Formula, Space group, System, Theory, Remark, Result, experiment
CaPdSiN, "P4/nmm, #129", -, MS-PBEl, "doubtful: the k-mesh, or the interpolation on it, may be too coarse", electronic density of states near the Fermi level (within about 0.2 eV) 0.155 states/eV per atom, -
zinc molybdate (ZnMoO4), "P2/c, #13", "biaxially strained by -4.5% in the (100) plane, cell otherwise fixed", HSE06, without LO-TO splitting, highest-frequency Γ mode without LO–TO splitting 963 cm-1, "unstrained ZnMoO4 (P2/c): highest zone-centre phonon = 878 cm⁻¹ (powder, FT-Raman)"
ordered NiAl0.5Ga0.5, "P4/mmm, #123", -, r2SCAN, -, heat of formation -0.52 eV/atom, -
orthorhombic SrCuO2, -, (010) in-plane biaxial strain of -2%, PBEsol, without LO-TO splitting, highest-frequency Γ mode without LO–TO splitting 610 cm-1, "unstrained SrCuO2 (Cmcm): highest zone-centre phonon = 580 cm⁻¹ (single crystal, polarized far-infrared reflectivity fit)"
AgAuGe2Se2S4, "Cm, #8", -, PBEsol, doubtful: it includes the strain energy of another functional's geometry, mixing energy relative to AgGeSeS2 and AuGeSeS2 in the C2/m structure -10.48 meV atom⁻¹, -
NaO2Cl, "Cmcm, #63", -, r2SCAN, -, electron band mass 1.02 m_e, -
Ga4Al3PAs6, "R3m, #160", "+3% strain along [0001], no Poisson relaxation", PBEsol, -, ΔE vs. the undeformed cell 8.789 meV atom⁻¹; uniaxial stress (tension positive) 4.106 GPa, -
TiAuCl6, "P-1, #2", -, r2SCAN+D3(BJ), -, heat of formation -1.25 eV/atom, -